Computed values

Calculations on MoO2 in I41/amd, tetragonal with r2SCAN+D3(BJ) yield a total magnetic moment per atom of 0.7 Bohr magnetons per atom. With DFT (PBEsol), we obtain for MoN2W in P-6m2, hexagonal (under biaxial strain of -1% in the (0001) plane) a volume of 10 A^3/atom. With PET-OMat-S (machine-learned potential), we obtain for CCrNTi in Cm, monoclinic (under uniaxial strain of +3.6% in the [010] direction) an elastic strain energy of 11.91 meV atom⁻¹ and an axial stress under uniaxial loading (tensile positive) of 12.37 GPa. With vdW-DF-cx, we obtain for Li2O6SbTa in R3, rhombohedral (3 GPa) a volume of 10 A^3/atom. Calculations on Li3O4Ta in Pmn21, orthorhombic with BLYP yield a calculated smallest direct gap of 5.347 eV. As measured, Li3O4Ta (alloy, Fm-3m) has a smallest direct gap of 4.95 eV (diffuse reflectance). Calculations on zinc-blende ZnS in F-43m (+1% biaxial strain in the (001) plane) with DFT (PBEsol) yield an εs of 9. When unstrained ZnS (F-43m) is measured, the static permittivity is 8.9 (300 K, oscillator fit to infrared reflectivity). Calculations on AlAsInSb in R3m, rhombohedral with PBE+D3(BJ) yield a calculated energy gap of 0.1 eV. Calculations on theta-Al2O3 (under biaxial strain of +1% in the (001) plane) with DFT (PBE) yield a volume of 10 A^3/atom. As measured, unstrained Al2O3 (C2/m) has a volume of 9.37 Å³/atom (diffraction). Calculations on Ga3Te4Y in I422, tetragonal with r2SCAN meta-GGA yield a N(E) within ~0.2 eV of EF of 0.341 states/eV per atom. Calculations on Ge3Si5Ta2W2 in Pm, monoclinic with PET-MAD-S 1.6 (machine-learned potential) yield a volume of 14 A^3/atom. With HSEsol, we obtain for rutile (O2Ti) (+2.4% axial strain along [001] at fixed cross-section) a calculated energy gap of 3.2 eV. In the lab, unstrained O2Ti (rutile, P42/mnm) shows a band gap of 3.0 eV (direct). Calculations on HfIr2NbO8 in C2/m, monoclinic (under uniaxial strain of +2% in the [001] direction) with SevenNet-0 (machine-learned potential) yield an elastic strain energy of 1.015 meV atom⁻¹ and an axial stress under uniaxial loading (tensile positive) of 1.400 GPa. Calculations on CdMgO6Sn2 in Pmn21, orthorhombic with DFT (PBE) (remark: doubtful: it includes the strain energy of another functional's geometry) yield an E_f of -1.5 eV/atom. With DFT (PBE), we obtain for BInLa3 in Pm-3m, cubic a K0 of 45 GPa. With PET-MAD-S 1.6 (machine-learned potential), we obtain for CHfNZr in P4/mmm, tetragonal a volume of 12 A^3/atom. Calculations on a sheet of WMoS4 with HSE06@PBE yield a calculated energy gap of 2.4 eV.